{"formula": "bct Sn", "sg": "I4/mmm", "xc": "DFT-PBEsol", "compression modulus [GPa]": 54, "measured": "bulk modulus = 56.65 GPa (body-centered tetragonal, high-pressure phase, extrapolated to zero pressure, diamond anvil XRD)"}
{"formula": "Heusler ScCu2In", "sg": "Fm-3m", "xc": "DFT (LDA)", "compression modulus [GPa]": 123}
{"formula": "ordered Na0.75Li0.25H", "sg": "Pm-3m", "xc": "DFT-PBEsol", "compression modulus [GPa]": 27}
{"formula": "yttrium gallium nitride YGaN2", "sg": "P3m1", "xc": "PET-OMAD-S (machine-learned potential)", "compression modulus [GPa]": 131}
{"formula": "CuAu-ordered Ga0.5Al0.5N", "sg": "P-4m2", "xc": "DFT-PBEsol", "compression modulus [GPa]": 194}
{"formula": "Ir-Rh-Cu compound IrRhCu6", "sg": "P-6m2", "xc": "DFT-PBEsol", "compression modulus [GPa]": 203}
{"formula": "AlB2-type tantalum diboride", "xc": "DFT-PBE", "compression modulus [GPa]": 304, "measured": "bulk modulus = 336.3 GPa (AlB2-type hexagonal, powder, equation of state from high-pressure X-ray diffraction)"}
{"formula": "rock salt lead monoselenide", "case": "external pressure of 6 GPa", "xc": "DFT-PBEsol", "compression modulus [GPa]": 80, "measured": "PbSe (clausthalite, Fm-3m) at ambient pressure: bulk modulus = 54 GPa"}
{"formula": "TaRe2", "sg": "P-3m1", "xc": "DFT-PBEsol", "compression modulus [GPa]": 324}
{"formula": "rock salt tantalum(IV) carbide", "xc": "DFT-PBEsol", "compression modulus [GPa]": 346, "measured": "bulk modulus = 330 GPa"}
{"formula": "InBNSb", "sg": "R3m", "xc": "MACE-MPA-0 (machine-learned potential)", "compression modulus [GPa]": 62}
{"formula": "antifluorite diberyllium carbide", "case": "-1.6% biaxial strain parallel to (001)", "xc": "DFT-PBEsol", "compression modulus [GPa]": 231}
{"formula": "GaAl2NAs2", "sg": "I-4m2", "xc": "PET-OMAD-S (machine-learned potential)", "compression modulus [GPa]": 91}
{"formula": "strontium zinc arsenide SrZn2As2", "sg": "P-3m1", "case": "with the lattice vectors of SrZn2Sb2", "xc": "DFT-PBE", "compression modulus [GPa]": 20}
{"formula": "ordered Al0.75In0.25P", "sg": "P-43m", "xc": "DFT-PBEsol", "compression modulus [GPa]": 82}
{"formula": "tantalum vanadium carbide TaVC", "sg": "P3m1", "xc": "PET-OMat-S (machine-learned potential)", "compression modulus [GPa]": 221}
{"formula": "scandium yttrium aluminum nitride ScYAlN3", "sg": "P3m1", "xc": "DFT-PBEsol", "compression modulus [GPa]": 203}
{"formula": "Mg-Ag-Al compound MgAg2Al", "sg": "Fm-3m", "xc": "DFT-PBEsol", "compression modulus [GPa]": 94}
{"formula": "sodium aluminum silicide NaAlSi", "sg": "P4/nmm", "case": "external pressure of 4 GPa", "xc": "PET-OMAD-S (machine-learned potential)", "compression modulus [GPa]": 57}
{"formula": "In3NAs2", "sg": "I-4m2", "xc": "DFT-PBEsol", "compression modulus [GPa]": 72}
{"formula": "scandium copper silicide ScCu2Si2", "sg": "I4/mmm", "xc": "DFT-PBEsol", "compression modulus [GPa]": 134}
{"formula": "hafnium molybdenum vanadium carbide HfMoVC2", "sg": "R3m", "xc": "DFT-PBEsol", "compression modulus [GPa]": 240}
{"formula": "ordered Sc0.5In0.5N", "sg": "P4/mmm", "xc": "DFT (LDA)", "compression modulus [GPa]": 208}
{"formula": "β-brass (CuZn)", "sg": "Pm-3m", "xc": "DFT-PBEsol", "compression modulus [GPa]": 140, "measured": "bulk modulus = 116.2 GPa (298 K, adiabatic)"}